Relaxed structures from a DFT study of Ag on Y's site in Y3Al5O12 (Ia-3d)

They can include metastable forms and reference structures, such as a clean host or a free molecule. Learned potentials proposed many of the starting structures, and made any amorphous part.

A periodic cell (AgAl20O48Y11, charge +1, net moment 1 μB), relaxed in HSE06:
80
Lattice="6.0052 6.0052 -6.0052 6.0052 6.0052 6.0052 6.0052 -6.0052 -6.0052" pbc="T T T"
O 11.73 0.658 -10.213
Al 10.569 0.023 -9.051
Al 9.018 2.99 -9.004
O 13.229 2.516 -8.599
O 9.411 1.193 -8.41
Al 11.974 3.039 -7.482
O 8.418 3.339 -7.229
O 7.793 -0.383 -6.617
O 6.614 -4.198 -6.39
O 11.408 1.788 -6.37
O 12.604 4.227 -6.344
Al 9.01 -1.52 -6.022
Al 11.988 0.014 -5.969
Y 8.994 1.494 -6.01
Al 9.016 4.49 -6.022
Y 15.028 4.519 -5.992
Al 6.053 5.987 -6.01
Al 12.001 6.004 -5.998
O 6.593 1.77 -5.675
O 10.241 -0.381 -5.464
O 7.802 5.633 -5.532
O 13.805 6.363 -5.386
O 8.425 -2.656 -4.793
O 14.429 2.655 -4.791
O 9.611 3.367 -4.793
Y 6.033 -2.991 -4.51
Al 6.004 2.976 -4.519
Y 12.002 3.022 -4.501
O 6.375 -0.61 -4.218
O 12.396 0.603 -4.228
O 11.603 5.403 -4.198
O 8.68 1.165 -3.637
O 15.431 4.806 -3.601
O 9.211 7.14 -3.532
O 4.783 2.374 -3.384
O 7.222 3.429 -3.375
O 13.229 8.402 -3.382
Al 8.993 -2.946 -2.982
Y 4.508 -0.008 -2.994
Al 7.511 0 -3.012
Y 10.519 0.002 -2.989
Al 3.024 3.008 -3.004
Al 8.957 2.958 -3.035
Al 10.474 5.984 -2.987
Y 13.522 6.002 -3.002
Ag 7.541 6.218 -2.75
O 4.788 -2.393 -2.646
O 10.778 2.442 -2.641
O 13.23 3.617 -2.65
O 8.662 -1.188 -2.384
O 2.636 1.21 -2.401
O 9.272 4.823 -2.34
O 5.829 5.467 -1.876
O 6.385 0.603 -1.791
O 11.616 6.598 -1.804
Y 6.056 2.946 -1.535
Al 12.013 3.015 -1.511
Y 12.031 9.012 -1.511
O 8.424 2.618 -1.199
O 3.643 3.382 -1.234
O 9.631 8.655 -1.219
O 4.228 -0.374 -0.619
O 10.247 0.364 -0.575
O 7.797 6.433 -0.551
O 11.382 4.22 -0.382
Y 2.96 1.472 -0.05
Al 9.02 1.488 0.013
Y 9.004 4.462 0.049
Al 12.011 5.996 -0.01
Al 9.091 7.558 0.029
O 6.601 4.225 0.337
O 5.381 1.772 0.383
O 11.417 10.214 0.364
O 10.211 6.35 0.604
O 9.633 2.62 1.221
Al 6.009 2.997 1.483
O 8.643 4.785 2.386
O 4.776 3.559 2.62
Al 7.518 5.997 3.002
O 6.357 5.389 4.182

A periodic cell (AgAl20O48Y11, charge +4), relaxed in DD-RSH-CAM with forces of up to 0.12 eV/Å left:
80
Lattice="6.0052 6.0052 -6.0052 6.0052 6.0052 6.0052 6.0052 -6.0052 -6.0052" pbc="T T T"
O 11.865 0.617 -10.118
Al 10.503 0.031 -9.075
Al 9.017 -2.977 -8.976
O 9.383 1.199 -8.457
O 13.133 2.406 -8.538
Al 11.861 3.047 -7.439
O 8.442 3.309 -7.234
O 7.776 -0.399 -6.601
O 6.599 -4.205 -6.367
O 11.376 1.784 -6.337
O 12.587 4.197 -6.348
Al 8.991 -1.539 -6.004
Y 8.974 1.472 -6.023
Al 8.996 4.461 -6.009
Y 14.986 4.53 -6.038
Al 11.981 5.969 -5.988
Al 11.953 0.008 -5.933
O 6.558 1.752 -5.709
O 7.777 5.608 -5.645
O 10.214 -0.395 -5.431
O 13.783 6.363 -5.421
O 8.404 -2.682 -4.77
O 14.513 2.65 -4.799
Al 5.587 2.784 -4.779
O 9.501 3.334 -4.72
Y 6.014 -2.939 -4.548
Y 12.08 2.982 -4.503
O 12.425 0.58 -4.264
O 6.343 -0.614 -4.231
O 11.571 5.403 -4.211
O 8.611 1.191 -3.589
O 15.429 4.794 -3.608
O 9.083 7.128 -3.441
O 13.233 8.414 -3.409
O 4.902 2.437 -3.291
Al 9.042 -2.949 -3.006
Y 4.493 -0.071 -2.951
Y 10.522 -0.078 -3.041
Al 7.475 -0.029 -3.014
Al 9.224 2.772 -2.978
Al 10.449 6.026 -3.039
Y 13.495 5.994 -3.021
Al 15.014 8.977 -3.016
O 7.976 4.657 -2.834
O 4.78 -2.403 -2.673
O 13.247 3.602 -2.651
O 10.896 2.328 -2.65
Ag 7.319 6.477 -2.644
O 8.623 -1.231 -2.434
O 2.66 1.212 -2.429
O 9.308 4.684 -2.383
O 6.368 0.574 -1.783
O 5.74 5.601 -1.842
O 11.576 6.568 -1.832
Y 12.084 9.035 -1.588
Al 12.057 2.996 -1.506
Y 6.038 2.842 -1.421
O 8.434 2.594 -1.277
O 3.632 3.371 -1.215
O 9.6 8.662 -1.25
O 7.82 6.42 -0.691
O 4.224 -0.414 -0.594
O 10.262 0.352 -0.529
O 11.362 4.204 -0.417
Y 2.92 1.44 -0.064
Al 11.988 5.965 -0.052
Al 9.013 1.472 -0.008
Al 9.051 7.547 -0.035
Y 8.988 4.458 0.095
O 6.586 4.216 0.31
O 11.387 10.206 0.325
O 5.385 1.77 0.379
O 10.202 6.397 0.591
O 9.62 2.61 1.19
Al 6.012 2.994 1.476
O 8.639 4.772 2.379
O 4.784 3.544 2.6
Al 7.532 6.003 2.978
O 6.34 5.385 4.12
Al 6.081 5.97 5.9

A periodic cell (AgAl20O48Y11, charge +4), relaxed in DD-RSH-CAM with forces of up to 0.11 eV/Å left:
80
Lattice="6.0052 6.0052 -6.0052 6.0052 6.0052 6.0052 6.0052 -6.0052 -6.0052" pbc="T T T"
O 11.467 0.661 -10.356
Al 9.013 -2.964 -8.96
Al 10.469 0.01 -8.978
O 13.156 2.365 -8.614
O 9.355 1.204 -8.403
Al 11.901 2.997 -7.475
O 8.415 3.338 -7.225
O 7.773 -0.394 -6.595
O 6.599 -4.21 -6.386
O 12.591 4.175 -6.378
O 11.34 1.79 -6.34
Y 14.975 4.528 -6.064
Al 8.976 -1.54 -6.006
Al 11.894 -0.002 -5.989
Y 8.96 1.493 -6.015
Al 8.952 4.48 -5.981
Al 11.981 5.958 -5.994
O 6.564 1.771 -5.696
O 7.706 5.62 -5.563
O 10.194 -0.392 -5.443
O 13.791 6.349 -5.428
O 8.402 -2.686 -4.78
O 14.532 2.688 -4.762
Al 5.636 2.84 -4.764
O 9.482 3.351 -4.713
Y 6.03 -2.909 -4.558
Y 12.081 2.987 -4.519
O 12.44 0.576 -4.296
O 6.35 -0.611 -4.224
O 11.609 5.381 -4.22
O 8.607 1.197 -3.577
O 15.41 4.793 -3.556
O 9.207 7.129 -3.498
O 13.229 8.416 -3.415
O 4.923 2.461 -3.298
Y 10.508 -0.083 -3.056
Al 9.023 -2.967 -3.011
Al 7.478 -0.027 -3.005
Al 9.221 2.793 -2.973
Al 10.514 6.018 -3.036
Y 13.508 5.982 -3.025
Al 15.011 8.977 -3.003
Y 4.499 -0.083 -2.94
O 8.101 4.631 -2.752
Ag 7.502 6.456 -2.752
O 4.787 -2.42 -2.677
O 10.897 2.313 -2.672
O 13.238 3.599 -2.648
O 8.624 -1.239 -2.441
O 2.67 1.206 -2.441
O 9.449 4.683 -2.305
O 5.832 5.648 -1.921
O 6.36 0.564 -1.776
O 11.622 6.586 -1.828
Y 12.078 9.015 -1.594
Al 12.047 2.991 -1.518
Y 6.042 2.853 -1.423
O 8.434 2.595 -1.268
O 3.63 3.366 -1.206
O 9.568 8.619 -1.24
O 4.191 -0.41 -0.571
O 10.226 0.349 -0.631
O 11.373 4.202 -0.416
O 7.73 6.467 -0.312
Y 2.921 1.447 -0.062
Al 9.008 1.46 -0.023
Al 12.003 5.968 -0.044
Y 8.999 4.434 0.107
Al 9.108 7.576 0.059
O 6.551 4.205 0.299
O 11.36 10.208 0.282
O 5.387 1.757 0.378
O 10.232 6.378 0.596
O 9.612 2.591 1.188
Al 5.998 2.989 1.473
O 8.65 4.763 2.375
O 4.776 3.539 2.608
Al 7.54 6 2.957
O 6.351 5.394 4.102
Al 6.029 5.981 5.84

A periodic cell (AgAl20O48Y11, charge +3, net moment 1 μB), relaxed in DD-RSH-CAM with forces of up to 0.11 eV/Å left:
80
Lattice="6.0052 6.0052 -6.0052 6.0052 6.0052 6.0052 6.0052 -6.0052 -6.0052" pbc="T T T"
O 11.68 0.6 -10.235
Al 10.476 0.034 -9.118
Al 9.046 -2.963 -9.037
O 13.244 2.425 -8.617
O 9.384 1.216 -8.458
Al 11.959 2.994 -7.481
O 8.463 3.325 -7.199
O 7.812 -0.363 -6.587
O 11.448 1.74 -6.379
O 12.553 4.203 -6.366
O 6.668 -4.297 -6.34
Al 9.012 -1.49 -5.978
Al 6.016 -0.004 -6.012
Y 9.012 1.463 -6.018
Y 14.943 4.516 -6.046
Al 11.974 5.979 -5.967
Al 12.013 0.007 -5.882
Al 9.108 4.354 -5.948
O 6.558 1.815 -5.681
O 10.232 -0.366 -5.389
O 13.755 6.391 -5.438
O 7.708 5.008 -4.997
O 8.433 -2.661 -4.786
O 14.474 2.646 -4.809
O 9.763 3.259 -4.771
Al 5.914 3.069 -4.652
Y 5.991 -3.003 -4.52
Y 12.081 2.962 -4.489
O 6.375 -0.573 -4.219
O 12.394 0.581 -4.167
O 11.665 5.372 -4.201
O 7.311 4.041 -3.997
O 9.5 7.219 -3.686
O 8.606 1.283 -3.562
O 15.372 4.808 -3.633
O 13.212 8.428 -3.368
O 4.919 2.512 -3.35
Y 4.502 -0.04 -3.056
Al 9.027 -2.871 -2.997
Al 7.477 0.048 -2.999
Y 10.512 0.041 -2.972
Al 9.192 2.997 -3
Al 10.545 5.88 -2.966
Y 13.518 6.012 -2.998
O 4.808 -2.419 -2.659
Ag 7.419 6.348 -2.692
O 10.868 2.375 -2.59
O 13.273 3.572 -2.621
O 8.619 -1.168 -2.424
O 2.7 1.237 -2.428
O 9.365 4.761 -2.4
O 6.305 0.581 -1.77
O 5.53 5.352 -1.775
O 11.644 6.565 -1.796
Al 12.088 2.969 -1.478
Y 12.019 8.994 -1.534
Y 6.008 2.877 -1.43
O 8.338 2.668 -1.299
O 9.559 8.628 -1.273
O 3.641 3.401 -1.201
O 10.155 0.416 -0.616
O 7.763 6.389 -0.561
O 4.094 -0.347 -0.497
O 11.462 4.173 -0.358
Y 2.996 1.568 -0.135
Al 11.833 0.003 -0.019
Al 8.931 1.534 -0.037
Y 9.008 4.508 -0.037
Al 9.037 7.52 -0.018
O 6.58 4.21 0.345
O 11.258 10.247 0.257
O 5.363 1.795 0.401
O 10.211 6.355 0.576
O 9.569 2.653 1.163
Al 6.005 3.023 1.511
O 8.64 4.791 2.43
O 4.786 3.607 2.639
Al 8.999 3.002 2.99
Al 7.536 6.01 3.045
O 6.409 5.446 4.282

A periodic cell (AgAl20O48Y11, charge +2, net moment 2 μB), relaxed in DD-RSH-CAM with forces of up to 0.13 eV/Å left:
80
Lattice="6.0052 6.0052 -6.0052 6.0052 6.0052 6.0052 6.0052 -6.0052 -6.0052" pbc="T T T"
O 11.717 0.624 -10.22
Al 10.533 0.001 -9.047
O 13.258 2.629 -8.553
O 9.395 1.191 -8.434
Al 11.89 3.066 -7.431
O 8.46 3.323 -7.234
O 7.792 -0.383 -6.598
O 6.58 -4.216 -6.374
O 11.414 1.783 -6.365
O 12.557 4.228 -6.333
Al 9.13 4.414 -6.064
Al 9.012 -1.511 -6.01
Y 8.99 1.453 -6.014
Y 14.999 4.489 -6.002
O 6.597 1.79 -5.652
O 7.745 5.538 -5.67
O 10.23 -0.381 -5.424
O 13.796 6.365 -5.417
O 8.444 -2.664 -4.792
O 14.433 2.64 -4.804
O 9.614 3.341 -4.793
Y 5.981 -2.966 -4.555
Al 6.018 3.011 -4.512
Y 12.028 2.99 -4.478
O 6.367 -0.615 -4.23
O 12.368 0.583 -4.196
O 11.625 5.449 -4.212
O 8.666 1.143 -3.603
O 15.397 4.799 -3.612
O 9.216 7.147 -3.572
O 4.807 2.419 -3.37
O 7.268 3.512 -3.389
O 13.238 8.415 -3.374
Y 4.509 0.037 -3.032
Al 7.497 -0.034 -3.013
Y 10.513 -0.018 -3.023
Al 8.965 2.884 -3.034
Al 3.021 3.014 -3.015
Y 13.523 5.997 -3.008
Al 10.519 6.099 -3.039
Al 15.019 8.98 -3.013
O 4.79 -2.415 -2.655
Ag 7.351 6.246 -2.726
O 10.777 2.427 -2.639
O 13.22 3.589 -2.644
O 8.626 -1.259 -2.426
O 2.644 1.221 -2.406
O 9.514 4.737 -2.351
O 6.375 0.577 -1.804
O 5.658 5.43 -1.797
O 11.64 6.622 -1.807
Y 6.058 2.992 -1.531
Al 12.005 3.001 -1.512
Y 12.04 9 -1.487
O 8.419 2.647 -1.208
O 3.604 3.375 -1.221
O 9.628 8.633 -1.233
O 4.213 -0.358 -0.594
O 10.191 0.36 -0.605
O 7.796 6.393 -0.56
O 11.39 4.216 -0.395
Y 3.022 1.537 -0.06
Al 6.009 0.019 0.006
Al 11.901 0.021 -0.021
Al 8.986 1.498 -0.008
Al 6.005 6.005 0.036
Al 12.002 6.009 -0.014
Al 9.046 7.522 -0.003
Y 8.956 4.499 0.093
O 5.4 1.799 0.363
O 6.607 4.217 0.359
O 11.402 10.232 0.369
O 10.215 6.357 0.59
O 9.609 2.622 1.205
Al 6.032 2.996 1.489
O 8.647 4.796 2.415
O 4.821 3.572 2.634
Al 3.098 3.012 2.983
Al 7.521 6.014 3.009
O 6.395 5.425 4.239

A periodic cell (AgAl20O48Y11), relaxed in DD-RSH-CAM with forces of up to 0.13 eV/Å left:
80
Lattice="6.0052 6.0052 -6.0052 6.0052 6.0052 6.0052 6.0052 -6.0052 -6.0052" pbc="T T T"
O 11.71 0.639 -10.232
Al 10.562 0.029 -9.07
O 13.232 2.568 -8.623
O 9.407 1.193 -8.439
Al 11.997 3.041 -7.49
O 8.436 3.33 -7.235
O 7.811 -0.371 -6.599
O 6.599 -4.197 -6.397
O 11.438 1.803 -6.364
O 12.594 4.232 -6.342
Al 9.029 -1.512 -6.021
Y 9.021 1.494 -6.016
Al 9.02 4.49 -6.041
Y 15.03 4.511 -5.988
Al 6.053 5.982 -6.008
Al 12 6.002 -5.997
O 6.588 1.774 -5.678
O 7.805 5.634 -5.613
O 10.258 -0.371 -5.481
O 13.809 6.362 -5.395
O 8.448 -2.65 -4.802
O 14.44 2.666 -4.777
O 9.606 3.369 -4.81
Y 6.033 -3.004 -4.504
Al 6.003 2.968 -4.518
Y 12.002 3.022 -4.501
O 6.385 -0.589 -4.212
O 12.356 0.608 -4.176
O 11.616 5.415 -4.195
O 8.685 1.18 -3.627
O 15.42 4.813 -3.593
O 9.256 7.141 -3.557
O 4.785 2.391 -3.376
O 7.219 3.396 -3.375
O 13.219 8.415 -3.373
Al 3.011 -3.007 -3.008
Al 8.974 -2.936 -2.97
Y 4.51 -0.007 -3.009
Al 7.519 0.012 -3.012
Y 10.514 0.035 -2.968
Al 3.024 3.012 -3.007
Al 8.97 2.998 -3.028
Al 10.47 5.944 -2.975
Y 13.518 6.009 -3
Ag 7.513 6.179 -2.827
O 4.79 -2.406 -2.643
O 10.788 2.445 -2.637
O 13.225 3.614 -2.648
O 8.672 -1.173 -2.395
O 2.633 1.208 -2.413
O 9.319 4.783 -2.365
O 5.771 5.451 -1.868
O 6.386 0.591 -1.795
O 11.623 6.574 -1.809
Y 6.067 2.942 -1.529
Al 12.012 3.024 -1.508
Y 12.009 8.997 -1.509
O 8.427 2.612 -1.196
O 3.619 3.379 -1.236
O 9.59 8.649 -1.199
O 4.234 -0.373 -0.613
O 10.24 0.367 -0.561
O 11.421 4.22 -0.364
O 7.796 6.389 -0.433
Y 2.953 1.474 -0.063
Al 9.017 1.495 0.02
Y 8.991 4.502 0
Al 12.014 6 -0.005
Al 9.032 7.523 0.038
Al 6.048 6.037 0.065
O 5.4 1.768 0.376
O 6.577 4.206 0.354
O 11.422 10.203 0.365
O 10.234 6.364 0.597
O 9.608 2.638 1.217
Al 5.995 2.986 1.492
O 8.639 4.797 2.413
O 4.765 3.526 2.632
Al 7.505 5.996 3.014
O 6.338 5.382 4.182

A periodic cell (AgAl20O48Y11, charge -1, net moment 1 μB), relaxed in DD-RSH-CAM:
80
Lattice="6.0052 6.0052 -6.0052 6.0052 6.0052 6.0052 6.0052 -6.0052 -6.0052" pbc="T T T"
O 11.659 0.647 -10.255
Al 10.58 0.011 -9.034
Al 14.99 3.008 -8.997
O 13.224 2.581 -8.626
O 9.403 1.197 -8.433
Al 12 3.043 -7.494
O 8.431 3.332 -7.23
O 7.809 -0.366 -6.605
O 6.604 -4.2 -6.394
O 11.427 1.807 -6.373
O 12.597 4.228 -6.337
Al 9.02 -1.509 -6.021
Al 6.009 -0.007 -6.01
Y 9.021 1.494 -6.01
Al 9.016 4.492 -6.038
Y 15.03 4.511 -6.002
Al 6.034 5.998 -5.996
Al 12.007 6.01 -5.997
O 6.593 1.778 -5.676
O 7.797 5.627 -5.594
O 10.242 -0.372 -5.457
O 13.813 6.365 -5.398
O 8.432 -2.637 -4.807
O 14.438 2.671 -4.78
O 9.61 3.368 -4.811
Y 6.024 -3.032 -4.495
Al 6.008 2.971 -4.516
Y 12.005 3.006 -4.497
O 6.383 -0.58 -4.21
O 12.353 0.606 -4.19
O 11.623 5.427 -4.201
O 8.681 1.182 -3.618
O 15.411 4.808 -3.582
O 9.29 7.18 -3.592
O 4.786 2.4 -3.375
O 7.228 3.414 -3.382
O 13.219 8.408 -3.369
Al 3.01 -3.007 -3.01
Y 4.508 0 -3.004
Al 7.523 0.003 -3.005
Y 10.514 0.009 -2.994
Al 3.018 3.011 -2.999
Al 8.99 3.012 -3.01
Al 10.45 5.979 -2.992
Y 13.518 6.005 -3.002
Ag 7.513 6.132 -2.876
O 4.782 -2.402 -2.638
O 10.802 2.422 -2.638
O 13.222 3.611 -2.644
O 8.675 -1.188 -2.397
O 2.635 1.21 -2.423
O 9.369 4.76 -2.356
O 6.383 0.579 -1.793
O 5.734 5.416 -1.827
O 11.626 6.58 -1.806
Y 6.047 3.01 -1.531
Al 12.011 3.018 -1.504
Y 12.008 9.004 -1.507
O 8.42 2.615 -1.198
O 3.601 3.361 -1.22
O 9.601 8.64 -1.197
O 4.233 -0.372 -0.603
O 10.228 0.366 -0.581
O 11.436 4.214 -0.352
O 7.806 6.388 -0.421
Y 2.971 1.471 0.005
Al 9.018 1.499 0.014
Y 9 4.515 -0.029
Al 6.039 6.016 0.004
Al 9.029 7.52 0.041
O 5.417 1.783 0.357
O 6.593 4.202 0.366
O 11.419 10.202 0.365
O 10.242 6.371 0.601
O 9.593 2.651 1.211
Al 6.003 2.987 1.493
O 8.64 4.797 2.422
O 4.782 3.551 2.631
Al 7.501 6.003 3.004
O 6.343 5.39 4.184

A periodic cell (AgAl20O48Y11, charge -2), relaxed in DD-RSH-CAM:
80
Lattice="6.0052 6.0052 -6.0052 6.0052 6.0052 6.0052 6.0052 -6.0052 -6.0052" pbc="T T T"
O 11.532 0.647 -10.3
Al 9.007 -3.001 -9.001
Al 10.553 -0.001 -9.011
O 13.233 2.593 -8.638
O 9.373 1.208 -8.435
Al 12.012 3.032 -7.502
O 8.423 3.337 -7.228
O 7.814 -0.363 -6.61
O 6.601 -4.204 -6.388
O 11.413 1.809 -6.376
O 12.599 4.222 -6.343
Al 9.018 -1.506 -6.017
Al 6.01 -0.011 -6.01
Y 9.019 1.494 -6.01
Al 9.009 4.496 -6.038
Y 15.023 4.511 -6.007
Al 6.013 6.006 -5.995
O 6.593 1.781 -5.674
O 7.788 5.631 -5.599
O 10.21 -0.365 -5.397
O 13.818 6.367 -5.407
O 8.416 -2.623 -4.806
O 14.428 2.667 -4.789
O 9.608 3.369 -4.816
Y 6.017 -3.065 -4.484
Al 6.007 2.972 -4.514
Y 12.002 3.003 -4.502
O 6.378 -0.565 -4.213
O 12.347 0.608 -4.193
O 11.649 5.43 -4.214
O 9.489 7.294 -3.653
O 8.673 1.188 -3.615
O 15.378 4.795 -3.581
O 4.78 2.409 -3.376
O 7.227 3.411 -3.378
O 13.208 8.406 -3.367
Y 4.506 -0.001 -3.005
Al 7.522 -0.001 -3.005
Y 10.508 -0.001 -3.006
Al 9.003 3.014 -3.003
Ag 7.508 6.004 -3.005
Al 10.468 6.004 -3.005
Y 13.515 6.005 -3.005
Al 9.003 8.994 -3.008
O 4.78 -2.41 -2.636
O 10.812 2.391 -2.642
O 13.208 3.603 -2.645
O 8.674 -1.189 -2.396
O 2.633 1.207 -2.441
O 9.49 4.714 -2.358
O 6.377 0.564 -1.798
O 11.649 6.579 -1.797
O 5.526 5.356 -1.716
Al 12.004 3.011 -1.501
Y 6.017 3.063 -1.526
Y 12.003 9.005 -1.51
O 8.416 2.622 -1.204
O 3.564 3.336 -1.207
O 9.608 8.64 -1.195
O 4.231 -0.37 -0.595
O 10.211 0.364 -0.613
O 7.788 6.377 -0.413
O 11.452 4.205 -0.337
Y 8.998 4.525 -0.065
Al 6.009 0.01 -0.001
Al 9.018 1.504 0.007
Al 6.013 6.003 -0.016
Al 9.009 7.512 0.026
Y 2.993 1.479 0.059
O 5.447 1.798 0.332
O 6.601 4.203 0.377
O 11.413 10.199 0.364
O 10.236 6.374 0.59
O 9.569 2.668 1.2
Al 5.999 2.993 1.495
O 8.639 4.796 2.435
O 4.807 3.612 2.636
Al 9.007 3 2.989
Al 7.494 6.004 2.999
O 6.342 5.396 4.187

A periodic cell (AgAl20O48Y11, net moment 2 μB), relaxed in DD-RSH-CAM with forces of up to 0.13 eV/Å left:
80
Lattice="6.0052 6.0052 -6.0052 6.0052 6.0052 6.0052 6.0052 -6.0052 -6.0052" pbc="T T T"
O 11.68 0.58 -10.201
Al 10.548 -0.013 -8.961
O 13.255 2.557 -8.653
O 9.393 1.205 -8.415
Al 12.025 3.016 -7.506
O 8.424 3.359 -7.219
O 7.81 -0.363 -6.602
O 6.594 -4.215 -6.374
O 11.424 1.801 -6.378
O 12.601 4.223 -6.354
Al 9.023 -1.495 -6.01
Al 6.008 -0.01 -6.009
Y 9.023 1.498 -6.01
Al 9.028 4.493 -6.018
Y 15.023 4.523 -5.983
O 6.581 1.77 -5.681
O 7.804 5.642 -5.464
O 10.23 -0.364 -5.414
O 13.803 6.383 -5.41
O 8.439 -2.642 -4.806
O 14.432 2.67 -4.785
O 9.603 3.369 -4.801
Y 6.032 -2.993 -4.489
Al 5.978 2.947 -4.523
Y 12.019 2.992 -4.509
O 6.385 -0.587 -4.211
O 12.35 0.61 -4.179
O 11.643 5.398 -4.208
O 9.503 7.264 -3.657
O 8.673 1.191 -3.614
O 15.396 4.812 -3.586
O 4.764 2.397 -3.373
O 7.202 3.391 -3.39
O 13.216 8.408 -3.356
Ag 7.412 5.839 -3.255
Al 3.017 -3.004 -3.003
Al 8.962 -2.89 -2.962
Y 4.507 -0.002 -3.015
Al 7.509 0.025 -3.002
Y 10.515 0.038 -3.008
Al 8.971 2.987 -3.021
Al 15.015 3.015 -3.011
Al 10.52 5.909 -2.973
Y 13.532 6.011 -3.004
O 4.8 -2.408 -2.638
O 10.787 2.451 -2.637
O 13.22 3.596 -2.639
O 9.259 4.839 -2.458
O 8.67 -1.152 -2.389
O 2.627 1.207 -2.412
O 6.366 0.593 -1.793
O 5.65 5.37 -1.763
O 11.633 6.563 -1.803
Y 6.025 3.027 -1.519
Al 12.009 3.009 -1.5
Y 12.007 9 -1.501
O 8.432 2.644 -1.202
O 3.587 3.372 -1.224
O 9.59 8.655 -1.205
O 4.209 -0.355 -0.597
O 10.236 0.375 -0.558
O 11.42 4.219 -0.371
O 7.794 6.38 -0.427
Y 2.966 1.512 -0.097
Al 6.003 0.002 -0.006
Al 9.017 1.516 0.013
Y 8.963 4.533 -0.001
Al 6.037 6.012 -0.012
Al 9.009 7.517 0.021
O 5.389 1.781 0.374
O 6.596 4.192 0.384
O 11.431 10.207 0.366
O 10.235 6.376 0.592
O 9.607 2.644 1.222
Al 6.002 2.985 1.502
O 8.644 4.796 2.42
O 4.771 3.542 2.64
Al 7.502 6 2.996
O 6.363 5.403 4.208
Al 6.007 5.99 5.984

A periodic cell (AgAl20O48Y11, charge +1, net moment 1 μB), relaxed in DD-RSH-CAM with forces of up to 0.15 eV/Å left:
80
Lattice="6.0052 6.0052 -6.0052 6.0052 6.0052 6.0052 6.0052 -6.0052 -6.0052" pbc="T T T"
O 11.507 0.66 -10.277
Al 9.015 3.002 -8.994
Al 14.987 3.022 -8.985
Al 10.487 -0.033 -8.934
O 13.206 2.558 -8.648
O 9.381 1.199 -8.391
Al 11.989 3.042 -7.5
O 8.419 3.359 -7.219
O 7.796 -0.375 -6.596
O 6.584 -4.2 -6.369
O 11.432 1.795 -6.385
O 12.589 4.228 -6.348
Al 9.014 -1.512 -6.022
Al 12.016 0.016 -6.004
Y 8.998 1.499 -6.019
Al 8.989 4.503 -5.997
Y 15.023 4.506 -6.005
O 6.593 1.782 -5.658
O 10.241 -0.373 -5.468
O 7.755 5.649 -5.503
O 13.82 6.366 -5.411
O 8.44 -2.643 -4.8
O 14.437 2.645 -4.797
O 9.583 3.357 -4.792
Y 6.062 -2.905 -4.502
Al 6.024 2.995 -4.509
Y 12.008 3.008 -4.511
O 6.375 -0.596 -4.208
O 12.379 0.596 -4.233
O 11.644 5.436 -4.207
O 8.674 1.144 -3.617
O 15.391 4.795 -3.576
O 9.277 7.155 -3.528
O 4.798 2.416 -3.373
O 7.26 3.45 -3.361
O 13.231 8.419 -3.377
Y 10.518 -0.054 -3.05
Y 4.503 0.011 -2.987
Al 7.513 -0.023 -2.993
Al 8.973 2.881 -3.043
Al 3.009 2.997 -3.004
Y 13.522 5.999 -3.009
Al 10.545 6.078 -3.028
Ag 7.548 6.151 -2.744
O 4.776 -2.392 -2.641
O 10.782 2.439 -2.647
O 13.214 3.592 -2.648
O 8.673 -1.201 -2.393
O 2.635 1.206 -2.416
O 9.512 4.746 -2.338
O 5.747 5.444 -1.855
O 6.378 0.588 -1.794
O 11.655 6.62 -1.802
Y 6.046 2.978 -1.52
Al 12.003 3.008 -1.507
Y 12.025 8.999 -1.507
O 8.448 2.633 -1.199
O 3.609 3.371 -1.225
O 9.61 8.643 -1.21
O 4.205 -0.361 -0.576
O 10.253 0.359 -0.564
O 7.826 6.378 -0.565
O 11.402 4.234 -0.39
Al 6.006 0.004 0
Y 2.963 1.487 -0.018
Al 9.028 1.491 0.004
Al 12.012 6.015 -0.004
Al 9.047 7.52 0.013
Y 8.985 4.485 0.089
O 5.41 1.781 0.372
O 6.597 4.218 0.352
O 11.444 10.219 0.356
O 10.223 6.358 0.601
O 9.631 2.606 1.231
Al 6.01 2.997 1.489
O 8.643 4.795 2.391
O 4.785 3.553 2.627
Al 7.513 6.012 2.976
O 6.362 5.401 4.156
Al 6.049 5.971 5.897
